Computed values

| Compound | Symmetry | Case | Functional | Remark | Result | measured |
|---|---|---|---|---|---|---|
| Sc7InN8 | C2/m | +1% biaxial strain in the (010) plane | r²SCAN+D3(BJ)-ATM | - | volume 12 Å³ per atom | - |
| SnSi6C7 | R3m | +1.2% uniaxial strain along [0001] | PET-MAD-S 1.6+D3(BJ) (machine-learned potential) | - | volume 11 Å³ per atom | - |
| InGaP2 | #156 | -0.8% equibiaxial strain in (0001) | GW (G₀W₀@LDA) | - | theoretical smallest direct gap 1.115 eV | unstrained InGaP2 (alloy, F-43m): band gap = 1.9 eV (295 K) |
| BiTe | #166 | - | DFT (PBE) | doubtful: it includes the strain energy of another functional's geometry | formation energy -0.1 eV per atom | BiTe (P-3m1): formation enthalpy = -34 kJ/mol (298 K, EMF of concentration cells) |